Simulation summary

With LDA, we obtain for ordered Sr₂MgSb₀.₅As₁.₅ (Cm) a calculated band-gap energy of 0.76 eV.
With LDA, we obtain for Zn₆SeTe₅ (R3) a formation energy from the elements of -0.45 eV/atom.
Calculations on HfZr3SeTe7 (Pm) with rVV10 yield a formation energy from the elements of -0.88 eV/atom.
Calculations on SrYSi (I4/mmm) with PET-OMAD-S (machine-learned potential) yield an average volume per atom of 29.0 Å³/atom.
With PBEsol, we obtain for Y₃NiAl₃Ge₂ (P-62m) an electronic DOS in a window of about ±0.2 eV centered on the Fermi energy of 0.499 states/eV per atom.
Calculations on K₂InBr₅ (C2) with rMS-RPBEl yield a formation energy from the elements of -1.34 eV/atom.
Calculations on InSiTe₃ (P-31m) with r2SCAN+D3(BJ) yield an average volume per atom of 31.3 Å³/atom.
With LAK, we obtain for SrNiO₃ (Pm-3m) (remark: doubtful) a DOS spin polarization near E_F of -28.67 %.
With PBEsol, we obtain for ordered In₀.₅Al₀.₅N (R-3m) (+1.6% isotropic strain within the (11-20) plane) an energy difference ΔE with respect to the unstrained lattice of 7.194 meV per atom and a half-trace of the in-plane stress tensor (compression negative) of 7.042 GPa.
With r2SCAN, we obtain for Cs₂InCl₅ (I4mm) a calculated lowest direct bandgap of 4.112 eV.
With r2SCAN, we obtain for L21 HfCu₂Al (remark: without LO-TO splitting) a highest phonon wavenumber at q = 0 (without LO–TO splitting) of 265 cm⁻¹.
With BLYP, we obtain for TiTa₃Nb₂N₆ (R32) an electronic DOS in a window of about ±0.4 eV centered on the Fermi energy of 0.311 states/eV per atom.
Calculations on Hf₃Ni₂Ga (P4/mmm) with PET-OMat-S (machine-learned potential) yield an elastic stiffness constant C44 of 40.96 GPa, a Hill-averaged Poisson ratio of 0.367, an aggregate compressional wave velocity V_P of 3.848 km/s, a polycrystalline transverse sound velocity of 1.763 km/s and a Θ_D (elastic) of 230.9 K.
Calculations on Ga₃BP₃Sb (Amm2) (with the lattice vectors of Al₃BP₃Sb) with r2SCAN (remark: doubtful) yield a direction-averaged optical dielectric constant of 10.70 and a mean long-wavelength refractive index of 3.272.
Calculations on GeTe₃ (P4/mmm) with SCAN yield a formation energy from the elements of 0.04 eV/atom.
With GAM, we obtain for Ga₃BP₄ (Cm) a hole effective mass m_h* harmonically averaged over directions of 0.327 mₑ and a mixing energy relative to BP and GaP in the P63mc structure of 194.3 meV per atom.
Calculations on Ti₂PtLiIn₂ (P-6m2) with HSE06 yield a bulk modulus of 117 GPa.
Calculations on IrB (P6₃/mmc) with SOGGA yield a wavenumber of the lowest-lying optical phonon at the Brillouin zone centre (negative if imaginary) of 169.2 cm⁻¹.
Calculations on Zr₂SnS₆ (C2/m) with r2SCAN+rVV10+SOC yield a calculated band-gap energy of 0.99 eV.
Calculations on ordered Sn₀.₁₂₅Si₀.₈₇₅ (I-42m) (-2% isotropic strain within the (001) plane) with GFN1-xTB (tight binding) yield an energy difference ΔE with respect to the unstrained lattice of 7.313 meV per atom and a half-trace of the in-plane stress tensor (compression negative) of -2.599 GPa.
With PBEsol+D3, we obtain for β-HgS (F-43m) (-1% uniaxial strain along [001]) an average volume per atom of 24.0 Å³/atom. As measured, unstrained HgS (F-43m) has a volume of 25.05 Å³/atom (diffraction).
With PBEsol, we obtain for RhIrCu₄ (P4/mmm) an electronic DOS in a window of about ±0.2 eV centered on the Fermi energy of 0.981 states/eV per atom, a G_VRH of 66.68 GPa, a Young's modulus E in the Hill approximation of 181.1 GPa, an elastic stiffness constant C11 of 299.6 GPa, an elastic stiffness constant C12 of 170.5 GPa and an elastic stiffness constant C13 of 195.4 GPa.
With MACE-MPA-0+D3(BJ) (machine-learned potential), we obtain for Si2Sb2TeSe5 (P1) a highest zone-center phonon frequency of the computed cell of 484.5 cm⁻¹ and a mixing energy relative to SiSbTe₃ and SiSbSe₃ in the R-3 structure of 1.642 meV per atom.
Calculations on Ra₂LaRuO₆ (Fm-3m) with r2SCAN (remark: not the ground state; doubtful: two programs disagree under PBEsol) yield a largest local magnetic moment (spin contribution) of 1.813 Bohr magnetons.
With PBEsol, we obtain for HgF₂ (Pnma) (+2% [100] uniaxial strain) an average volume per atom of 13.0 Å³/atom. Experimentally, unstrained HgF2 (Fm-3m) has a volume of 14.17 Å³/atom (diffraction).
With AM05, we obtain for Ti₂Au (I4/mmm) (remark: without LO-TO splitting) a highest phonon wavenumber at q = 0 (without LO–TO splitting) of 308 cm⁻¹.
With r2SCAN+D3(BJ)-ATM, we obtain for Cu₂GeSeTe₂ (Cm) an average volume per atom of 24.7 Å³/atom.
With PBEsol+D3, we obtain for ordered Mg₀.₇₅Cd₀.₂₅O (Pmmm) (-0.75% [100] uniaxial strain) a calculated lowest direct bandgap of 2.675 eV.
Calculations on LiNbO3-type LiTaO₃ with r2SCAN yield a static dielectric constant ε_0 of 37.5. In experiments on it, the static permittivity is 43 (300 K, at 1 MHz).
Calculations on Zr₅Ni₃ (P4/mmm) (with the lattice vectors of Ti₅Ni₃) with r2SCAN (remark: without LO-TO splitting) yield a highest phonon wavenumber at q = 0 (without LO–TO splitting) of 293 cm⁻¹.
With HSE06, we obtain for α-Zn₂V₂O₇ (+2% isotropic strain within the (001) plane) a calculated lowest direct bandgap of 4.218 eV.
Calculations on Y₂Ge₂O₇ (C2/m) (+1% isotropic strain within the (001) plane) with DD-RSH-CAM yield a calculated band-gap energy of 7.85 eV.